At the MACE-MPA-0+D3(BJ) (machine-learned potential) level, Ge1 N4 Sn1 Zn2 (Pc) shows an enthalpy of formation of -0.19 eV per atom. Measurements on BeAl2O4 (Pnma) find a formation enthalpy of -2301 kJ/mol (298 K, Kubaschewski's thermochemical tables). According to PBEsol, BeAl2O4 (P21/m) (remark: doubtful: it includes the strain energy of another functional's geometry) has an enthalpy of formation of -2.97 eV per atom. According to PBEsol, Cu3 Ir1 (Pm-3m) has a cell volume per atom of 12.1 Å^3/atom. At the r2SCAN level, the (100) surface of D023 ZrAl3 (I4/mmm) (10.0 Å film) shows a surface energy per unit area of 1.81 J/m2. As measured, GaAs (F-43m) has a volume of 22.59 Å³/atom (diffraction). According to GFN1-xTB (tight binding), 2H-GaAs has a cell volume per atom of 24.1 Å^3/atom. According to r2SCAN, ordered LiBr0.5Cl0.5 (P4/mmm) has a Debye characteristic temperature from elastic data of 338.4 K. At the PBEsol level, Si substituting for Ge in YRh2Ge2 (I4/mmm) (25% Si) shows a D(E) averaged from about 0.4 eV below to about 0.4 eV above E_F of 0.462 states/eV per atom. When undoped ZnS (4H, P63mc) is measured, the band gap is 3.85 eV. According to rSCAN, a substitutional Al impurity at the Zn site (AlZn) (site 2 of 2) in 4H-ZnS (25% Al doping, +0.5% biaxial strain in the (0001) plane) has a calculated width of the largest electronic gap close to E_F of 2.754 eV and a calculated highest occupied to lowest unoccupied eigenvalue gap of 0.000 eV.